DFT results

crystal	space group	case	method	remark	result	measured
HfZr	P-6m2, hexagonal	(11-20) surface plane, 4.8 Å film	AM05	-	surface energy 2.04 J/m²	-
Sb2STe2	P3m1, trigonal	V(Te)^{0} defect (site 2 of 6), 45-atom cell, from the pure elements	PBE+D3(BJ)	doubtful: the cells may differ in a second way, such as a distortion that only some of them made, so their differences needn't come from the stated change	formation energy E_f 1.60 eV	-
TaSiC2	P3m1, trigonal	-	GGA-PBE	-	mean density of states in a window of roughly ±0.4 eV centred on E_F 0.258 states/eV per atom	-
rock-salt MgO	-	(110) surface plane, 7.5 Å film	GGA-PBE	-	calculated E_gap 1.86 eV	bulk MgO (Fm-3m): band gap = 7.77 eV
hexagonal Laves phase LuOs2	-	-	r²SCAN	-	mean density of states in a window of roughly ±0.4 eV centred on E_F 0.853 states/eV per atom	-
BaN2	C2/c, monoclinic	(010) surface plane, 4.4 Å film	r²SCAN	-	surface energy 0.73 J/m²	-
InGaS3	R3c, rhombohedral	-	HSE06@PBE	-	calculated E_gap 1.25 eV	InGaS3 (P61): band gap = 2.73 eV (imaging spectroscopic ellipsometry)
ReAg2Cl6	R-3, rhombohedral	V(Ag)^{0} defect, 36-atom cell	r2SCAN+rVV10	not the ground state	net spin magnetisation per cell 11 μ_B; largest local magnetic moment (spin contribution) 1.762 μ_B	-
Sc3Al2N5	I4/mmm, tetragonal	O(N) defect (next to 4 Al and 2 Sc), 10% O	r²SCAN	-	calculated largest E_g near the Fermi energy 0.924 eV; calculated gap between the highest occupied and lowest unoccupied levels 0.000 eV	-
NiZnSn2	-	(10-10) film, about 7 Å thick	MS2	-	electron work function 4.30 eV	-
epsilon-GaTe	P-6m2, hexagonal	sheet, 3 layers	optB86b-vdW	-	EA 4.15 eV	-
InP	-	(110) film, about 13 Å thick, with Sb for the outermost P	GGA-PBEsol	-	ionization energy 4.33 eV	-
As3SbSe3Te3	P1, triclinic	Hf(As) defect (next to 3 Se and 3 Te), 1 in 9	DFT-LDA	doubtful: it includes the strain energy of another functional's geometry	substitutional energy -2.44 eV	-
Zn4S3O	P3m1	-	GGA-PBEsol	-	V/N 17.2 Å³/atom	-
SnPbGe2Se4	Pm, monoclinic	-	rVV10	-	calculated E_gap 0.62 eV	-
VW2Si6	C2/m, monoclinic	-	r2SCAN+SOC	-	mean density of states in a window of roughly ±0.2 eV centred on E_F 0.298 states/eV per atom	-
SrB6	Pm-3m, cubic	(110) surface plane, 11.9 Å film	r²SCAN	-	average nearest-neighbor distance 1.875 Å; film thickness (nucleus to nucleus) 10.58 Å; shortest nearest-neighbor distance 1.609 Å	-
CsNaAu2	P4/mmm	(110) surface, 8.3 Å film	GGA-PBE	-	electron work function 2.92 eV	-
NbCr3C4	C2/m, monoclinic	-	GGA-PBE	-	formation energy from the elements -0.04 eV per atom	-
InGaPAs	P3m1, trigonal	(11-20) surface plane, 4.1 Å film	PBE+D3	doubtful: it includes the strain energy of another functional's geometry	surface energy 0.58 J/m²	-
Zn2InAl3O8	P1	-	HSE06@PBE	-	calculated largest E_g near the Fermi energy 4.133 eV; calculated gap between the highest occupied and lowest unoccupied levels 4.133 eV	-
FeTi2S4	C2/m	(001) surface, 5.1 Å film	GGA-PBEsol	doubtful	mean density of states in a window of roughly ±0.2 eV centred on E_F 0.699 states/eV per atom	-
SiC	P-6m2, hexagonal	sheet, 2 layers	HSE	-	calculated E_gap 2.80 eV	bulk SiC (α, P63mc): band gap = 3.02 eV (indirect)
LaCuAl3	I4mm	(100) surface, 8.6 Å film	GGA-PBE	-	electron work function 3.89 eV	-